DFT results

| Formula | Symmetry | System | lab value | Method | Result |
|---|---|---|---|---|---|
| AgTe3 | Im-3m | - | AgTe3 (R3m): volume 28.44 Å³/atom (diffraction) | vdW-DF-cx | volume 27.7 Å³ per atom |
| Sr5(BO3)3Br | C2221 | - | - | PBE0 | calculated least direct gap 6.45 eV; density 4.27 g/cm³; energy above competing phases 11 meV/atom |
| HgTeO3 | P-1 | - | - | DFT-r2SCAN | bulk modulus 32 GPa |
| wurtz-stannite Cu2ZnSiS4 | - | - | - | r2SCAN+rVV10 | energy of formation -0.68 eV per atom |
| FeSi | Pm-3m | - | bulk modulus 225 GPa (powder, experimental equation of state to 67 GPa) | DFT-r2SCAN | bulk modulus 271 GPa |
| GeTe2 | I-42d | - | - | rev-vdW-DF2 | energy of formation 0.03 eV per atom |
| NiOsO4 | Cmmm | - | - | r2SCAN+U | density 8.26 g/cm³; energy above competing phases -4 meV/atom |
| Mn6Si2B | P-62m | - | - | r2SCAN+DMFT at 600 K with a fixed double counting | magnetic ions' share of the states at the poorer edge of the gap by DMFT, taken as 0 if there is no gap or a wide band sets it 0.00 % |
| Ag6SbF12(10-11) surface | R-3 | - | - | DFT-r2SCAN | surface energy 0.27 J/m² |
| Cs2AgAlF6 | Fm-3m | - | - | DFT-r2SCAN | density 5.20 g/cm³; energy above competing phases -21 meV/atom; cohesive energy 4.37 eV/atom |
| CuIn3P2S2 | P-4m2 | - | - | DFT-r2SCAN | net moment 0.00 μB per atom |
| LuSb3O9 | Cc | - | - | r2SCAN+rVV10 | volume 13.0 Å³ per atom |
| Nb4V2Si5 | Ibam | (251) surface | - | DFT-r2SCAN | work function 4.22 eV |
| TiV2C3 | C2/m | - | - | r2SCAN+DMFT at 600 K with a fixed double counting | magnetic ions' share of the states at the poorer edge of the gap by DMFT, taken as 0 if there is no gap or a wide band sets it 0.00 % |
| BaSi7N10 | Pc | - | - | DFT-r2SCAN | shear modulus 112 GPa; Young's modulus 278 GPa |
| BaNb2O3(PO4)2 | R-3m | - | band gap 3.55 eV (powder, UV/Vis spectroscopy) | DFT-HSE06 | calculated band gap 3.51 eV |